r²SCAN run on Th3Ru2Al4 (P-6) finished: modulus of elasticity in shear = 41 GPa, Young's modulus (Y) = 108 GPa
r²SCAN+rVV10 run on Nd3TaO7 (#63) finished: modulus of elasticity in shear = 83 GPa, Young's modulus (Y) = 209 GPa
r²SCAN run on ordered Ba0.75Ca0.25Si2 (#155) finished: modulus of elasticity in shear = 37 GPa, Young's modulus (Y) = 92 GPa
r²SCAN run on Na2HgSnSe4 (#82) finished: modulus of elasticity in shear = 7 GPa, Young's modulus (Y) = 19 GPa
r²SCAN+rVV10 run on AgInSiSe4 (#82) finished: modulus of elasticity in shear = 19 GPa, Young's modulus (Y) = 49 GPa
r²SCAN run on Mg2NiIr5B2 (#127) finished: modulus of elasticity in shear = 108 GPa, Young's modulus (Y) = 282 GPa
r²SCAN run on Mn2InCr3Se8 (#166) finished: modulus of elasticity in shear = 28 GPa, Young's modulus (Y) = 74 GPa
r²SCAN+rVV10 run on Sc2OsPd (#225) finished: modulus of elasticity in shear = 67 GPa, Young's modulus (Y) = 176 GPa
r²SCAN+rVV10 run on CrTaO4 (I41md) finished: modulus of elasticity in shear = 113 GPa, Young's modulus (Y) = 294 GPa [expt.: CrTaO4 (alloy, P42/mnm): shear modulus = 107 GPa, Young's modulus = 268 GPa]
r²SCAN run on TaVC (#156) finished: modulus of elasticity in shear = 125 GPa, Young's modulus (Y) = 322 GPa
r²SCAN+U run on CuMg2V2O8 (P-1) finished: modulus of elasticity in shear = 37.4 GPa, Young's modulus (Y) = 96.5 GPa
r²SCAN run on FeGa4 (#229) finished: modulus of elasticity in shear = 55 GPa, Young's modulus (Y) = 138 GPa
PBEsol run on Sr2Au3As (#69) finished: modulus of elasticity in shear = 23 GPa, Young's modulus (Y) = 62 GPa
r²SCAN run on ErAgGe (#189) finished: modulus of elasticity in shear = 59 GPa, Young's modulus (Y) = 146 GPa
r²SCAN run on Ba(O2)3 (#15) finished: modulus of elasticity in shear = 9 GPa, Young's modulus (Y) = 25 GPa
PBEsol run on TaV3 (#225) finished: modulus of elasticity in shear = 43 GPa, Young's modulus (Y) = 119 GPa
r²SCAN run on RhGe (Pnma) finished: modulus of elasticity in shear = 64 GPa, Young's modulus (Y) = 170 GPa
r²SCAN+rVV10 run on Na2Ba3(CN2)4 (#14) finished: modulus of elasticity in shear = 22 GPa, Young's modulus (Y) = 59 GPa
r²SCAN run on ThScSn (#194) finished: modulus of elasticity in shear = 45 GPa, Young's modulus (Y) = 113 GPa
r²SCAN run on Ba3TaAs3O (#62) finished: modulus of elasticity in shear = 17 GPa, Young's modulus (Y) = 46 GPa
r²SCAN+rVV10 run on Cu2HgSnTe3Se (#8) finished: modulus of elasticity in shear = 20 GPa, Young's modulus (Y) = 54 GPa
r²SCAN run on ZnMoN2 (#194) finished: modulus of elasticity in shear = 121 GPa, Young's modulus (Y) = 317 GPa
r²SCAN run on BaCrTeO6 (#5) finished: modulus of elasticity in shear = 38 GPa, Young's modulus (Y) = 101 GPa
r²SCAN+rVV10 run on Cu2SnTeSe2 (Cmc21) finished: modulus of elasticity in shear = 24 GPa, Young's modulus (Y) = 63 GPa
r²SCAN run on Zn2PI (#122) finished: modulus of elasticity in shear = 21 GPa, Young's modulus (Y) = 54 GPa
r²SCAN+U run on Co3AlO6 (#146) finished: modulus of elasticity in shear = 168 GPa, Young's modulus (Y) = 417 GPa
r²SCAN run on double perovskite barium zinc tungstate finished: modulus of elasticity in shear = 62 GPa, Young's modulus (Y) = 162 GPa
r²SCAN run on CoMnTe (F-43m) finished: modulus of elasticity in shear = 56 GPa, Young's modulus (Y) = 145 GPa
r²SCAN+rVV10 run on Ti2SiAsTe2 (#115) finished: modulus of elasticity in shear = 35 GPa, Young's modulus (Y) = 87 GPa
r²SCAN run on Hf2AlSi (Amm2) finished: modulus of elasticity in shear = 80 GPa, Young's modulus (Y) = 202 GPa
r²SCAN+rVV10 run on CoScTe (#216) finished: modulus of elasticity in shear = 76 GPa, Young's modulus (Y) = 190 GPa
r²SCAN run on Nb2Co3Ga (#194) finished: modulus of elasticity in shear = 81 GPa, Young's modulus (Y) = 213 GPa